Simulation summary

| compound | symmetry | case | theory | calculated energy band gap [eV] | observed |
|---|---|---|---|---|---|
| rhombohedral ScInN2 | R-3m, rhombohedral | under uniaxial strain of +0.8% in the [0001] direction | DFT (PBEsol) | 1.75 | - |
| rhombohedral GaAl3O6 | R-3, rhombohedral | under uniaxial strain of +1.5% in the [0001] direction | PBE0@PBE | 7.13 | GaAl3O6 (alloy, R-3c): band gap = 7.88 eV (film, XPS energy-loss onset) |
| orthorhombic Al3As2Sb | Imm2, orthorhombic | under uniaxial strain of +2.4% in the [100] direction | hybrid DFT (HSE06) | 1.76 | - |
| rhombohedral Zr3Te2S | R32, rhombohedral | - | DFT (r2SCAN) | 0.00 | - |
| trigonal GaAlN2 | P3m1, trigonal | P3m1-type order, 12% pairs of dissimilar atoms | HSE06@PBE | 3.54 | - |
| rock-salt PbSe | Fm-3m, cubic | (001) biaxial strain, ε_∥ = +2%, ε_⊥ = 0 | PBE+rVV10L | 0.43 | unstrained PbSe (Fm-3m): band gap = 0.27 eV (powder, diffuse reflectance) |
| TiMo3Se4Te4 | - | sheet | hybrid DFT (HSE06) | 0.00 | - |
| HfZrS2Se2 | - | atomically thin sheet, +1.5% in-plane biaxial strain | DFT (PBEsol) | 0.80 | - |
| Cs2HfI6 | Fm-3m | - | DFT (r2SCAN) | 2.51 | - |
| monoclinic HfPt3Se8 | C2/m, monoclinic | - | PBE+D3(BJ) | 0.00 | - |
| matlockite-type BaFCl | P4/nmm, tetragonal | under 2 GPa | DFT (LDA) | 4.99 | - |
| thortveitite-type In2Ge2O7 | C2/m, monoclinic | - | PBEsol+D3 | 2.00 | band gap = 4.43 eV |
| PbBr2 | - | sheet, +2.4% biaxial strain in its plane | revPBE | 2.76 | - |
| monoclinic SiCO4 | P2_1, monoclinic | - | HSE06@PBE | 8.47 | - |
| orthorhombic TlNbO3 | Pbcm, orthorhombic | - | DFT (PBEsol) | 2.98 | - |
| trigonal Ge2SbAsSe5 | P3m1, trigonal | - | HSE06@PBE | 0.40 | - |